{"compound": "GaS", "space_group": "R3m", "experiment": "GaS (3-layer polytype, R3m): band gap 2.53 eV (nanostructure, optical)", "method": "HSE06+D3(BJ)", "calculated bandgap [eV]": 2.4}
{"compound": "BiSb₃S₂Te₄", "space_group": "R3m", "method": "PET-OMat-S+D3(BJ) (machine-learned potential)", "ΔEf [eV per atom]": -0.2}